Calculated properties

[rVV10] CrS2 (space group P-3m1): density of states N(E) averaged over approximately EF ± 0.2 eV = 0.670 states/eV per atom, average electron speed at the Fermi level = 2.708 10⁵ m/s, electron spin polarization in an energy window around EF = 83.96 %, maximum spin magnetic moment on a single atom = 2.199 μB
[DFT-PBE] Ge3Si3N8 (space group C2), ε_[001] = +2.4%, uniaxial (remark: doubtful): directionally averaged hole effective mass (harmonic mean) = 1.411 m_0
[DFT-PBEsol] SiO2 (space group Fd-3m), -1.2% uniaxial strain along [111]: mean atomic volume = 17.0 Å^3/atom [measured: unstrained SiO2 (Fd-3m): volume 15.04 Å³/atom (diffraction)]
[rev-vdW-DF2] Ge6O (space group P-31m): mean atomic volume = 17.8 Å^3/atom
[PBE+U] CsRbMnF6 (space group F-43m): magnetization M = 0.33 Bohr magnetons per atom
[DFT-PBE] Pb2HfNbO6 (space group P4/mmm), ε_[100] = -2%, uniaxial: density of states N(E) averaged over approximately EF ± 0.2 eV = 0.376 states/eV per atom, strain energy Es = 5.021 meV per atom, σ_uniaxial (tensile > 0) = -6.006 GPa
[DFT (LDA)] GeInSbTe4, isolated sheet, fixed GeBiSbTe4 cell (remark: doubtful): conduction band minimum below the vacuum level = 5.11 eV
[DFT-r2SCAN] rock-salt CaSe (space group Fm-3m): ρ_calc = 3.783 g/cc, average nearest-neighbor distance ⟨dNN⟩ = 2.967 angstrom, a = 5.935 angstrom, average of the 6 shortest interatomic distances from the Ca site = 2.967 angstrom [measured: density 3.8 g/cm³ (cubic, 298 K), a = 5.932 Å (powder, X-ray diffraction)]
[DFT-PBEsol] D022 MoAl3 (remark: without LO-TO splitting): highest-frequency Γ mode without LO–TO splitting = 380 1/cm
[DFT-PBE] AuAg2In (space group Fm-3m), at 12 GPa: density of states N(E) averaged over approximately EF ± 0.2 eV = 0.254 states/eV per atom, average electron speed at the Fermi level = 13.88 10⁵ m/s
[PET-MAD-S 1.6+D3(BJ) (machine-learned potential)] 1T-HfSe2, (0001) biaxial strain, ε∥ = -3%, ε⊥ = 0 (remark: without LO-TO splitting): highest-frequency Γ mode without LO–TO splitting = 245 1/cm
[DFT-PBE] ReW2O9 (space group P-3m1), uniaxial [11-20] strain of -3%, laterally clamped: theoretical electronic band gap = 0.00 eV
[DFT-PBE] NaBiF2Br2 (space group P4mm), (001) in-plane biaxial strain of +2% (remark: doubtful): minimum first-shell coordination distance d_min of Na = 2.519 angstrom, d_max from Na to its first coordination shell = 2.519 angstrom
[r2SCANh] SrTiO3 (space group P4mm), at 15 GPa: theoretical electronic band gap = 3.24 eV [measured: SrTiO3 (Pm-3m) at ambient pressure: band gap 3.22 eV (ellipsometry)]
[DFT-PBE] Pb2CaMoO6 (space group Fm-3m): theoretical electronic band gap = 1.72 eV
[DFT-PBE] Cd3ZnS2Se2 (space group Pm), ε_[010] = -0.75%, uniaxial: effective mass of electrons = 0.09 m_0
[optB88-vdW] TaSn2Se6 (space group P-3m1), (0001) in-plane biaxial strain of +1%: density of states N(E) averaged over approximately EF ± 0.2 eV = 0.319 states/eV per atom, strain energy Es = 2.153 meV per atom, ⟨σ∥⟩ (tension positive) = 1.185 GPa
[EAM (force field)] MoWCo6 (space group P-6m2): lowest optical phonon frequency at Γ (imaginary shown as negative) = -89.97 1/cm
[EAM (force field)] Zr6Au2Cu (space group C2/m) (remark: doubtful: it relaxed to a cell whose proportions differ from the given one's by over 8%): lowest optical phonon frequency at Γ (imaginary shown as negative) = 54.48 1/cm
[DFT-PBE] RbSbO2 (space group C2/c), fixed CsSbO2 cell: effective mass of electrons = 0.89 m_0
[DFT-PBEsol] InNi3 (space group Pmmm), fixed PdNi3 cell: average nearest-neighbor distance ⟨dNN⟩ = 2.427 angstrom, average of the 12 shortest interatomic distances from the In site = 2.581 angstrom
[DFT-PBE] VNbO4 (space group Pbcn): mean atomic volume = 10.9 Å^3/atom
[DFT-r2SCAN] WTaGe2Si2 (space group P4/mmm) (remark: doubtful: it includes the strain energy of another functional's geometry): E_f = -0.17 eV/atom
[DFT-PBEsol] Ba2SnPbO6 (space group I4/m): lowest optical phonon frequency at Γ (imaginary shown as negative) = -29.91 1/cm